{"formula": "Ru₄Ir₄Ni", "sg": "I4/mmm", "case": "(100) surface, thickness t = 8.0 Å", "xc": "DFT-HSE06", "calculated energy gap [eV]": 0.00}
{"formula": "RuPdZnGa", "sg": "F-43m", "case": "(110) surface, 8.5 Å film", "xc": "MS0", "remark": "doubtful: it includes the strain energy of another functional's geometry", "specific surface energy [J/m2]": 1.81}
{"formula": "ScAl₂", "sg": "Cmmm", "case": "neutral H interstitial defect (Hᵢ), 72-atom supercell", "xc": "DFT-HSE06", "mean density of states in a window of roughly ±0.4 eV centred on EF [states/eV per atom]": 0.308}
{"formula": "gamma-silicon nitride", "sg": "Fd3̄m", "xc": "SOGGA", "volume per atom [Å^3/atom]": 8.3, "experiment": "Si3N4 (P63/m): volume 10.39 Å³/atom (200 K, diffraction)"}
{"formula": "BaY₂NiO₅", "sg": "Immm", "xc": "r²SCAN+rVV10", "remark": "not the ground state; doubtful: it includes the strain energy of another functional's geometry", "formation energy from the elements [eV atom⁻¹]": -3.12}
{"formula": "SrMg₂Ag₄", "sg": "I4/mmm", "case": "(100) surface, thickness t = 14.3 Å", "xc": "r²SCAN+SOC", "mean density of states in a window of roughly ±0.2 eV centred on EF [states/eV per atom]": 0.428}
{"formula": "La8Sb5Te", "sg": "I-4", "xc": "DFT-r2SCAN", "mean density of states in a window of roughly ±0.4 eV centred on EF [states/eV per atom]": 0.921}
{"formula": "Ti2RhPtCu2Al2", "sg": "P-4m2", "xc": "HISS+SOC", "calculated energy gap [eV]": 0.00}
{"formula": "Ga₂TeSe", "sg": "P6₃mc", "xc": "DFT-r2SCAN", "remark": "doubtful", "electron effective mass m* [m_e]": 0.15}
{"formula": "germanium dioxide", "sg": "Cc", "case": "(010) surface, thickness t = 4.5 Å", "xc": "DFT-PBEsol", "ionization potential [eV]": 8.28}
{"formula": "Rb₂ReBr₆", "sg": "Fm3̄m", "xc": "r²SCAN+SOC", "remark": "not the ground state", "magnetic moment per atom [μB per atom]": 0.33}
{"formula": "ScNb₂O₆", "sg": "P2₁/c", "case": "(010) surface, thickness t = 9.5 Å", "xc": "DFT-HSE06", "calculated min. direct gap [eV]": 1.264}